{"formula": "chalcopyrite SnZnP2", "sg": "I-42d", "xc": "LDA", "calculated largest eigenvalue gap in the neighborhood of the Fermi level [eV]": 0.660, "calculated energy of the lowest unoccupied state relative to the highest occupied state [eV]": 0.660, "experiment": "band gap = 1.64 eV (chalcopyrite, photoelectrochemical measurement)"}
{"formula": "CuRb4Si2O7", "sg": "P-1", "case": "neutral oxygen self-interstitial (O_i), 28-atom host supercell", "xc": "DSH", "calculated largest eigenvalue gap in the neighborhood of the Fermi level [eV]": 6.791, "calculated energy of the lowest unoccupied state relative to the highest occupied state [eV]": 6.791, "total spin moment per cell [μB]": 2, "maximum site-projected spin moment [μB]": 0.864}
{"formula": "PbBrI", "sg": "R-3m", "xc": "LAK", "calculated largest eigenvalue gap in the neighborhood of the Fermi level [eV]": 2.463, "calculated energy of the lowest unoccupied state relative to the highest occupied state [eV]": 2.463}
{"formula": "GaAlB2P4", "sg": "Pm", "xc": "r2SCAN", "calculated largest eigenvalue gap in the neighborhood of the Fermi level [eV]": 0.787, "calculated energy of the lowest unoccupied state relative to the highest occupied state [eV]": 0.787}
{"formula": "Ge2ZrTiO6", "sg": "R3m", "case": "Al substituting for Ge (site 2 of 2), 1 in 6", "xc": "DD-RSH-CAM", "calculated largest eigenvalue gap in the neighborhood of the Fermi level [eV]": 2.117, "calculated energy of the lowest unoccupied state relative to the highest occupied state [eV]": 2.117, "total spin moment per cell [μB]": 1, "maximum site-projected spin moment [μB]": 0.293}
{"formula": "Ga3In4P6As", "sg": "Cm", "case": "neutral gallium-on-indium antisite (GaIn) (site 4 of 4), 42-atom host supercell", "xc": "HSE06", "calculated largest eigenvalue gap in the neighborhood of the Fermi level [eV]": 1.039, "calculated energy of the lowest unoccupied state relative to the highest occupied state [eV]": 1.039}
{"formula": "Hg4MgSeTe4", "sg": "Imm2", "case": "neutral selenium-on-mercury antisite (SeHg) (site 1 of 4), 30-atom host supercell", "xc": "M06-SX", "calculated largest eigenvalue gap in the neighborhood of the Fermi level [eV]": 1.124, "calculated energy of the lowest unoccupied state relative to the highest occupied state [eV]": 1.124}
{"formula": "AlGaCu2O4", "sg": "Pmma", "case": "neutral vacant gallium site (VGa), 32-atom host supercell", "xc": "HSE06", "calculated largest eigenvalue gap in the neighborhood of the Fermi level [eV]": 1.379, "calculated energy of the lowest unoccupied state relative to the highest occupied state [eV]": 0.000, "total spin moment per cell [μB]": 3, "maximum site-projected spin moment [μB]": 0.294, "experiment": "undoped CuAl0.5Ga0.5O2 (alloy, R-3m): band gap = 2.84 eV (optical absorption)"}
{"formula": "TiS2", "sg": "I4/m", "case": "neutral sulfur-on-titanium antisite (STi), 36-atom host supercell", "xc": "LDA", "calculated largest eigenvalue gap in the neighborhood of the Fermi level [eV]": 0.427, "calculated energy of the lowest unoccupied state relative to the highest occupied state [eV]": 0.427, "experiment": "TiS2 (P-3m1): band gap = 0.3 eV (give or take 0.1, an indirect gap, at an unstated temperature, by angle-resolved photoemission, on a nearly stoichiometric sample)"}
{"formula": "CuTlS", "sg": "P4/nmm", "case": "palladium at the copper position (PdCu), site fraction 1/8", "xc": "r2SCAN+rVV10", "calculated largest eigenvalue gap in the neighborhood of the Fermi level [eV]": 0.322, "calculated energy of the lowest unoccupied state relative to the highest occupied state [eV]": 0.000}
{"formula": "RbSbF3Br", "sg": "P-1", "case": "germanium at the antimony position (GeSb), site fraction 1/6", "xc": "HSE06", "calculated largest eigenvalue gap in the neighborhood of the Fermi level [eV]": 2.320, "calculated energy of the lowest unoccupied state relative to the highest occupied state [eV]": 1.765, "total spin moment per cell [μB]": 1}
{"formula": "Sb2Te5", "case": "neutral vacant tellurium site (VTe) (3-fold site) in a sheet, 35-atom host supercell", "xc": "HSE06", "calculated largest eigenvalue gap in the neighborhood of the Fermi level [eV]": 0.723, "calculated energy of the lowest unoccupied state relative to the highest occupied state [eV]": 0.723}